We ran learned potential, on a structure that it relaxed and DFT didn't on a (001)-oriented surface of orthorhombic GaV3N (Cmcm) and found that its adsorption energy of N by a learned potential, which relaxed the structure is -1.98 eV.

We ran DD-r2SCANH on orthorhombic LiSi2N3 (Cmc21) and found that its calculated band gap is 7.63 eV. In the lab, it shows an optical gap of 6.4 eV (the energy of exciton creation, at an unstated temperature, by diffuse reflectance).

We ran r2SCAN+rVV10 on cubic IrOsYb2 (Fm-3m) and found that its volume is 18.4 Å³ per atom.

We ran PET-MAD, on a structure that it relaxed and DFT didn't on the (001) surface of Rh3Te8 (P2/m) and found that its adsorption energy of H by a learned potential, which relaxed the structure is 0.32 eV, its adsorption energy of CO by a learned potential, which relaxed the structure is -0.04 eV and its adsorption energy of H less that of CO by a learned potential, which relaxed the structure is 0.36 eV.

We ran r2SCAN meta-GGA on tetragonal thorium nitride chloride (ThNCl) (P4/nmm) (face: (0 0 1)) and found that its share of the equilibrium shape on {001} is 64 %.

We ran r2SCAN meta-GGA on a (111)-oriented surface of tetragonal PtNiGe (P4/nmm) (NSP calculation) and found that its work function is 4.99 eV.

When hexagonal AlScCO (P63mc) is calculated with mBJ, the calculated excess of the least direct gap over the band gap in mBJ is 1.07 eV.

When KLi5O3 (P2/m) is calculated with the learned potential PET-MAD, at its own relaxed structure and not DFT's, the volume in a learned potential, at its own relaxed structure is 10.04 Å³ per atom, the formation energy in a learned potential, at its own relaxed structures is -1.791 eV per atom and the energy above rivals in a learned potential, at its own relaxed structures is 71 meV per atom.

When a (0001)-oriented surface of rhombohedral Ce4Li2N4S3 (R-3m) is calculated with r2SCAN+rVV10, the ionization energy is 3.96 eV.

We ran r2SCAN+rVV10 on orthorhombic SnRb2Cl4 (Fmm2) and found that its magnetic moment is 0.00 μB per atom.

When 8 µm of 2H-AlGaN2, doped to 1e16 cm⁻³ is calculated with DFT (PBEsol), the energy above the binaries is 7.9 meV per atom.

We ran VASP (PBE+U) on Ag(100)|NiO|MnO at −1% strain and found that its work function is 2.89 eV, its ordering energy is 36.4 meV and its work of separation is 0.466 J/m².